Simulation summary

Q: What does PBE+D3(BJ) give for Ti2CO2 (space group #139) (pressure: 6 GPa)?
A: The average volume per atom is 11 Å^3/atom.

Task: estimate the PBEsol result for PdZrSi2 (space group #26).
Answer: average volume per atom 16 Å^3/atom

Task: estimate the LDA result for cubic gallium arsenide (ε_biax = -2% in the (001) plane).
Answer: average volume per atom 22 Å^3/atom
Measurements on unstrained GaAs (F-43m) find a volume of 22.59 Å³/atom (diffraction).

Q: What does PBEsol give for GaInP2 (space group #8) (ε_biax = +0.5% in the (001) plane)?
A: The average volume per atom is 23 Å^3/atom.

Task: estimate the rigid-ion Morse (force field) result for ZnMgLi4SiGeO8 (space group #6).
Answer: average volume per atom 11 Å^3/atom

Task: estimate the PBE result for PdIn (space group Pm-3m) (at 5 GPa).
Answer: average volume per atom 17 Å^3/atom

Task: estimate the MEAM (force field) result for Cu3Pt2 (space group #166) (ε_biax = +2% in the (11-20) plane).
Answer: average volume per atom 14 Å^3/atom

Task: estimate the r2SCAN result for rock salt titanium nitride (space group #225).
Answer: average volume per atom 9 Å^3/atom
Measurements on it find a volume of 9.51 Å³/atom (diffraction).